## Sn3CdS4 (C2/m)
rev-vdW-DF2 results
formation enthalpy: -0.55 eV/atom

## Pb₂SeTe (P4/mmm), uniaxially strained by -0.75% along [110]
DFT-PBE results
remark: doubtful: the gap is so narrow that the bands may be inverted
CBM effective mass: 0.13 m0

## AlTaO4 (C2/m)
MACE-MPA-0 (machine-learned potential) results
average volume per atom: 12.2 Å³/atom
expt.: volume 11.73 Å³/atom (diffraction)

## NbVW₂ (P2/m), P2/m-ordered, unlike-pair fraction 75%
DFT-PBE results
average volume per atom: 15.9 Å³/atom

## LiTlGe (P63mc)
DFT-PBEsol results
formation enthalpy: -0.06 eV/atom

## α-NaAlO2 (R-3m), -1% uniaxial strain along [1-100]
PET-OMat-S (machine-learned potential) results
strain-induced change in total energy: 0.916 meV per atom
uniaxial stress (tension positive): -2.962 GPa

## Ga₃Sc₂AlPN₅ (P3)
DFT-PBEsol results
average volume per atom: 13.3 Å³/atom

## TaSiC₂ (P3m1), +3% (0001) biaxial strain
DFT-PBE results
average DOS within approximately ±0.2 eV of the Fermi level: 0.485 states/eV per atom
mean Fermi velocity ⟨vF⟩: 3.399 10⁵ m/s
strain-induced change in total energy: 25.42 meV per atom
avg. in-plane stress (+ = tension): 10.83 GPa

## niobium dioxide (C2/m)
DFT-PBE results
average DOS within approximately ±0.4 eV of the Fermi level: 0.313 states/eV per atom

## vanadium(II) chloride (C2/m), -3% (001) biaxial strain
DFT (LDA) results
remark: doubtful
CBM effective mass: 1.50 m0

## PtCuAl₄ (P4/mmm), at 2.5 GPa
TPSS results
average DOS within approximately ±0.2 eV of the Fermi level: 0.352 states/eV per atom

## Ge₂BiSbSe₅ (R3m), +1% (0001) biaxial strain
rev-vdW-DF2 results
strain along the (0001) plane normal: -0.920 %

## TiNbSi₂ (Pmm2)
RPBE results
average DOS within approximately ±0.2 eV of the Fermi level: 0.581 states/eV per atom
mean Fermi velocity ⟨vF⟩: 4.538 10⁵ m/s

## MoSiC₂ (P4̄m2)
DFT-PBE results
average DOS within approximately ±0.2 eV of the Fermi level: 0.692 states/eV per atom
mean Fermi velocity ⟨vF⟩: 3.801 10⁵ m/s
Hill-averaged shear modulus GH: 67.12 GPa
E_Hill: 181.5 GPa
C11: 320.6 GPa
C12: 107.1 GPa

## V₃Mn₃Sn₂ (Pm), uniaxially strained by +2% along [010]
DFT (LDA) results
net magnetic moment μ: 0.36 Bohr magnetons per atom

## IGZO (R3m), +2.4% (0001) biaxial strain, out-of-plane dimension fixed
DFT-PBEsol results
strain-induced change in total energy: 14.55 meV per atom
avg. in-plane stress (+ = tension): 8.192 GPa